Computed values

Zn$_{6}$S$_{5}$Se (P3m1), $\mathrm{Br_{S}}$ (site 4 of 5), on 1 of 15 sublattice sites; DFT-PBEsol; a-axis length: 3.857 Å; cell parameter along the c axis: 18.93 Å; mean distance between the dopant and its 4 nearest neighbours: 2.634 Å; ΔV/V (per-atom volumes): 2.986 %
ordered InP$_{0.5}$As$_{0.5}$ (R3m), $\mathrm{Se_{As}}$, on 1 of 7 sublattice sites; DFT-PBE; a-axis length: 4.316 Å; cell parameter along the c axis: 21.11 Å; mean distance between the dopant and its 4 nearest neighbours: 2.767 Å; ΔV/V (per-atom volumes): 1.352 %
MnP-type NiGe; DFT-PBEsol; a-axis length: 5.293 Å; b-axis length: 3.459 Å; cell parameter along the c axis: 5.719 Å; D$_{calc}$: 8.330 g/cm^3; average nearest-neighbor distance: 2.322 Å; shortest interatomic distance d$_{min}$: 2.322 Å [experiment: a = 5.381, b = 3.428, c = 5.811 Å (on the paper's own axes)]
TiPt2PdSi4 (Pm), Sb substituting for Si (site 1 of 4), 25% Sb; DFT-r2SCAN; a-axis length: 5.633 Å; b-axis length: 3.694 Å; cell parameter along the c axis: 6.415 Å; mean distance between the dopant and its 8 nearest neighbours: 2.793 Å; ΔV/V (per-atom volumes): 9.644 %